How well do first-principles methods describe C4H9N3O6 (P1)?

Volume
- expt.: 9.49 Å³/atom (293 K, diffraction)
- calculated, r²SCAN+rVV10: 9 Å³/atom